At the DFT (r2SCAN) level, monoclinic La2NBrCl2 (C2/m, #12) shows a heat of formation of -2.45 eV atom⁻¹.
At the r²SCAN+rVV10 level, tetragonal K2HgO2 (I4/mmm, #139) shows a heat of formation of -1.23 eV atom⁻¹.
According to r²SCAN+rVV10, RbICl2 (Pa-3) has a heat of formation of -1.32 eV atom⁻¹. Measurements on RbICl2 (Pnma) find a formation enthalpy of -491.3 kJ/mol, or -1.273 eV/atom (powder, reaction calorimetry with aqueous silver nitrate).
According to r²SCAN+rVV10, monoclinic RaAc2Te3S3 (C2/m, #12) has a heat of formation of -1.89 eV atom⁻¹.
At the r²SCAN+rVV10 level, triclinic RbReO2Cl4 (P1, #1) shows a heat of formation of -1.46 eV atom⁻¹.
At the DFT (r2SCAN) level, tetragonal Lu2NiPd (P4/mmm, #123) shows a heat of formation of -0.68 eV atom⁻¹.
At the DFT (r2SCAN) level, tetragonal ThTiO4 (I4_1/a, #88) shows a heat of formation of -3.74 eV atom⁻¹.
At the DFT (r2SCAN) level, cubic SbTe (Fm-3m, #225) shows a heat of formation of 0.05 eV atom⁻¹.
According to r²SCAN+rVV10, NaBe2As2 (Pnma) has a heat of formation of -0.31 eV atom⁻¹.
At the DFT (r2SCAN) level, Nb4CrGe3 (I4/mcm) shows a heat of formation of -0.47 eV atom⁻¹.
According to DFT (r2SCAN), rhombohedral PtTe (R-3m, #166) has a heat of formation of -0.24 eV atom⁻¹.
According to r²SCAN+rVV10, monoclinic SbAsO3 (P2_1/c, #14) has a heat of formation of -1.35 eV atom⁻¹.
According to r²SCAN+rVV10, orthorhombic Ta2NiTe5 (Cmcm, #63) has a heat of formation of -0.40 eV atom⁻¹.
According to HSE06+D3, rhombohedral NbSeBr (R3m, #160) has a heat of formation of -1.05 eV atom⁻¹.
According to r²SCAN+rVV10, monoclinic CsHgAlTe3 (C2/m, #12) has a heat of formation of -0.67 eV atom⁻¹.
At the r²SCAN+rVV10 level, orthorhombic Li2GeBr4 (Pnma, #62) shows a heat of formation of -1.21 eV atom⁻¹.
At the DFT (r2SCAN) level, orthorhombic RbNaBeI4 (Pnma, #62) shows a heat of formation of -1.20 eV atom⁻¹.
At the r²SCAN+rVV10 level, tetragonal Hg2SnCl6 (I-4, #82) shows a heat of formation of -0.93 eV atom⁻¹.
At the r²SCAN+rVV10 level, Bi2Po2S (R-3m) shows a heat of formation of -0.27 eV atom⁻¹.
At the DFT (r2SCAN) level, trigonal CaZnAsH (P3m1, #156) shows a heat of formation of -0.79 eV atom⁻¹.
According to DFT (r2SCAN), rhombohedral Ca2O (R-3m, #166) has a heat of formation of -1.96 eV atom⁻¹.
According to DFT-PBE, TaIr2Zn (Fm-3m) has a heat of formation of -0.42 eV atom⁻¹.
At the DFT (r2SCAN) level, tetragonal Ba3TbHg3Tl (P4mm, #99) shows a heat of formation of -0.55 eV atom⁻¹.
At the r²SCAN+rVV10 level, monoclinic BaSeS (C2, #5) shows a heat of formation of -1.64 eV atom⁻¹.
At the DFT-PBE level, cubic Ca2TlPb (Fm-3m, #225) shows a heat of formation of -0.49 eV atom⁻¹.
According to DFT-PBEsol, tetragonal LiRe2Al4 (I4/mmm, #139) has a heat of formation of -0.17 eV atom⁻¹.
At the r²SCAN+rVV10 level, trigonal Cs2PtTe (P-3m1, #164) shows a heat of formation of -0.66 eV atom⁻¹.
At the DFT (r2SCAN) level, tetragonal Pt5SnP (P4/mmm, #123) shows a heat of formation of -0.41 eV atom⁻¹.
At the DFT (r2SCAN) level, tetragonal BaAu2Si2 (I4/mmm, #139) shows a heat of formation of -0.43 eV atom⁻¹.
At the r²SCAN+D4 level, trigonal CdZrBr6 (P-31c, #163) shows a heat of formation of -1.40 eV atom⁻¹.
According to DFT (r2SCAN), cubic CaYIr4 (F-43m, #216) has a heat of formation of -0.71 eV atom⁻¹.
At the optB86b-vdW level, KNbBr2Cl6 (P-1) (no spin) shows a heat of formation of -1.32 eV atom⁻¹.